Q: What does HSE06 give for Co1 Cu2 Ru2 in No. 71 (fixed Ru₂Rh₂Co cell)?
A: The net magnetization is 1.2 μ_B/atom.

Q: What does DD-PBE0 give for Ga1 Ge1 O3 in No. 162 (uniaxial strain ∥ [112̄0]: -3.6%)?
A: The calculated VBM–CBM gap is 5.0 eV.

Task: estimate the optB88-vdW result for ScNbS4 in P2/c.
Answer: average electron effective mass 1.00 mₑ

Q: What does SCAN give for Al1 Cu1 Pt1 Rh1 in No. 47?
A: The average DOS within approximately ±0.2 eV of the Fermi level is 0.442 states/eV per atom and the average electron speed at the Fermi level is 3.582 10⁵ m/s.

Q: What does HSE06 give for La3 Ru1 Zn2 in No. 123 (-2.4% (001) biaxial strain)?
A: The calculated VBM–CBM gap is 0.0 eV.

Task: estimate the r2SCAN result for Al1 N2 Sc1 in No. 166 (P = 7.5 GPa).
Answer: a-axis lattice constant 3.009 Å, c-axis length 14.63 Å, ρ 4.340 g/cm^3, average nearest-neighbor distance 2.094 Å, minimum distance from N to its nearest neighbors 2.064 Å and distance from nitrogen to the furthest atom in its first coordination sphere 2.184 Å

Task: estimate the PBEsol result for full-Heusler MnCo₂Ge (-1.5% (001) biaxial strain).
Answer: average DOS within approximately ±0.2 eV of the Fermi level 0.318 states/eV per atom, average electron speed at the Fermi level 5.051 10⁵ m/s, spin polarization around the Fermi energy 94.68 %, max. atomic spin moment m_s 2.970 Bohr magnetons, strain energy 4.442 meV/atom and average in-plane stress (σ_xx + σ_yy)/2 (tensile > 0) -4.169 GPa
Experimentally, unstrained MnCo2Ge (Fm-3m) has an ordered moment of 3.25 μB (for Mn, XMCD).

Q: What does PET-OMat-S (machine-learned potential) give for Ba1 Ge1 In2 Mg1 in No. 44?
A: The ΔH_f is -0.4 eV atom⁻¹.

Q: What does PBEsol give for Br6 Sr1 Ti1 in No. 166?
A: The elastic tensor component C11 is 2.87 GPa, the elastic tensor component C12 is 1.12 GPa, the elastic tensor component C13 is 3.03 GPa, the elastic tensor component C33 is 46.67 GPa and the elastic tensor component C44 is 2.19 GPa.

Task: estimate the PET-MAD-S 1.6 (machine-learned potential) result for K2InScS4 in P-3m1.
Answer: volume per atom 23 Å³/atom

Q: What does HSE12s give for Rb2PdF5 in P4/mmm (at 5 GPa)?
A: The volume per atom is 17 Å³/atom.

Q: What does HISS+SOC give for Mg1 Mo2 Si2 in No. 127?
A: The average DOS within approximately ±0.2 eV of the Fermi level is 0.045 states/eV per atom.

Q: What does PET-OMat-S (machine-learned potential) give for CrAs2 in C2/m (+3% uniaxial strain along [001])?
A: The volume per atom is 16 Å³/atom.

Q: What does LDA give for ScKS2 in R-3m?
A: The volume per atom is 22 Å³/atom.
Experimentally, it has a volume of 22.76 Å³/atom (292 K, diffraction).

Q: What does PBEsol give for α-Sn ((001) plane strained biaxially by +2.4%, remaining dimensions unchanged)?
A: The average DOS within approximately ±0.2 eV of the Fermi level is 0.096 states/eV per atom, the strain energy is 9.377 meV/atom and the average in-plane stress (σ_xx + σ_yy)/2 (tensile > 0) is 1.984 GPa.

Q: What does PBE0 give for Ga1 In3 P3 Sb1 in No. 160 (uniaxial strain ∥ [11̄00]: +1.5%)?
A: The calculated VBM–CBM gap is 1.3 eV.

Task: estimate the HSE06 result for W2GaC in R3m.
Answer: average DOS within approximately ±0.2 eV of the Fermi level 0.454 states/eV per atom and average electron speed at the Fermi level 5.847 10⁵ m/s

Task: estimate the SevenNet-0 (machine-learned potential) result for Al2 Co3 Nb1 in No. 123.
Answer: Hill-averaged shear modulus G_H 40.15 GPa, Young's modulus E in the Hill approximation 112.8 GPa, elastic tensor component C11 216.4 GPa, elastic tensor component C12 171.2 GPa, elastic tensor component C13 195.9 GPa and elastic tensor component C33 250.9 GPa

Task: estimate the HSE06 result for Ge3 Hg4 Si1 in No. 25.
Answer: average DOS within approximately ±0.2 eV of the Fermi level 0.434 states/eV per atom

Task: estimate the PET-MAD-S 1.6 (machine-learned potential) result for Lu1 N2 Nb1 in No. 194.
Answer: Hill-averaged shear modulus G_H 161.3 GPa, Young's modulus E in the Hill approximation 386.8 GPa, elastic tensor component C11 423.9 GPa, elastic tensor component C12 111.6 GPa, elastic tensor component C13 103.8 GPa and elastic tensor component C33 443.9 GPa

Q: What does r2SCAN give for As4 Au2 Ba3 Cd2 in No. 164 (remark: without LO-TO splitting)?
A: The maximum zone-center phonon frequency (no LO-TO splitting) is 169 cm-1.

Task: estimate the r2SCAN+D3(BJ) result for S4 W1 Zr1 in No. 8.
Answer: min. optical phonon freq. at Γ (imag. as negative) 106.6 cm-1

Q: What does PBEsol give for Ge1 Mo1 N4 Na2 in No. 82 (uniaxial strain ∥ [001]: -1.6%)?
A: The strain energy is 0.585 meV/atom and the applied uniaxial stress (σ > 0 for tension) is -0.814 GPa.

Q: What does PBEsol give for Ge1 Mo1 Si1 in No. 153?
A: The Hill-averaged shear modulus G_H is 136.9 GPa, the Young's modulus E in the Hill approximation is 334.4 GPa, the elastic tensor component C11 is 377.1 GPa, the elastic tensor component C12 is 76.63 GPa, the elastic tensor component C13 is 124.4 GPa and the elastic tensor component C33 is 404.7 GPa.